Computed values

compound; space group; case; method; remark; result; lab value
AuAgCl6; P312; -; HSE; -; calculated band gap 1.23 eV; -
YbRh3B2; P6/mmm; -; GGA-PBEsol; doubtful: two programs disagree under PBEsol; density of states within about 0.2 eV of the Fermi level 0.179 states/eV per atom; -
GaCoF6; R-3; -; GGA-PBEsol; -; volume 11.9 Å³/atom; -
Ga2S3; I41md; +2% uniaxial strain along [001]; PBE0; -; calculated band gap 4.28 eV; unstrained Ga2S3 (α): optical gap = 3.42 eV (77 K)
IrCuAl; Imma; -; r²SCAN; -; density of states within about 0.2 eV of the Fermi level 0.501 states/eV per atom; -
NiCoAl4; P3m1; -; PBEsol+SOC; -; "largest spin moment on one atom 0.627 μB; largest orbital moment on one atom, in size 0.028 μB"; -
AuCd2SnBi; P3m1; -; GGA-PBEsol; -; "reflectance at 589 nm 83.24 %; refractive index at 589 nm 1.373; extinction coefficient at 589 nm 5.210; refractive index at 193 nm 0.590; extinction coefficient at 193 nm 1.694"; -
Hf4NbN4; I4/m; -; PET-MAD-S 1.6 (machine-learned potential); -; formation energy -1.68 eV/atom; -
ZnGaAsS; R3m; -0.8% (0001) biaxial strain; GGA-PBEsol; -; "energy relative to the unstrained cell 1.755 meV/atom; mean in-plane stress, positive in tension -1.319 GPa"; -
C2N4O4S3; C2/c; -; HSE06+D3; -; "shortest distance from O to its first shell of neighbours 1.218 Å; longest distance from O to its first shell of neighbours 1.227 Å"; -
SnO2; I-42d; -; Hartree-Fock; -; volume 25.6 Å³/atom; SnO2 (P42/mnm): volume = 11.91 Å³/atom (diffraction)
C6H8FNS2; P4_1; -; HSE06+D3; -; "density 1.626 g/cm³; mean distance to the nearest neighbour 1.178 Å; lattice constant a 6.848 Å; lattice constant c 15.44 Å; mean distance from the S site to its 2 nearest neighbours 1.802 Å"; -
SiH3F; P2_1/c; +1.5% [001]/[010] shear strain; DD-r2SCANH; -; calculated smallest direct gap 10.53 eV; -
NbMoTe4; Amm2; -; rev-vdW-DF2; -; volume 26.0 Å³/atom; -
TlPbGeO3F; P-6m2; -; GGA-PBEsol; -; formation energy -1.23 eV/atom; -
Ni2AuIn; P4/mmm; -; PET-OMat-S (machine-learned potential); -; volume 14.8 Å³/atom; -